* La2YScO6 (space group P-6m2, #187), -3% uniaxial strain along [0001]: AM05 computed bandgap 1.61 eV
* C6F4I2 (space group P21/c, #14), +1% biaxial strain in the (001) plane: PET-MAD-S 1.6+D3(BJ) (machine-learned potential) mean atomic volume 17.9 A^3/atom [experimental value: unstrained C6F4I2 (P21/c): volume 17.39 Å³/atom (180 K, diffraction)]
* PtNi (space group R-3m, #166): BEEF-vdW mean atomic volume 13.8 A^3/atom
* TiZnAl (space group P63/mmc, #194): HSE06 elastic stiffness constant C33 219.2 GPa, elastic stiffness constant C44 95.74 GPa, Hill-averaged Poisson ratio 0.198, longitudinal acoustic velocity (polycrystalline average) 6.823 km/s, transverse wave speed c_T in a polycrystalline solid 4.186 km/s, θ_D^el 552.8 K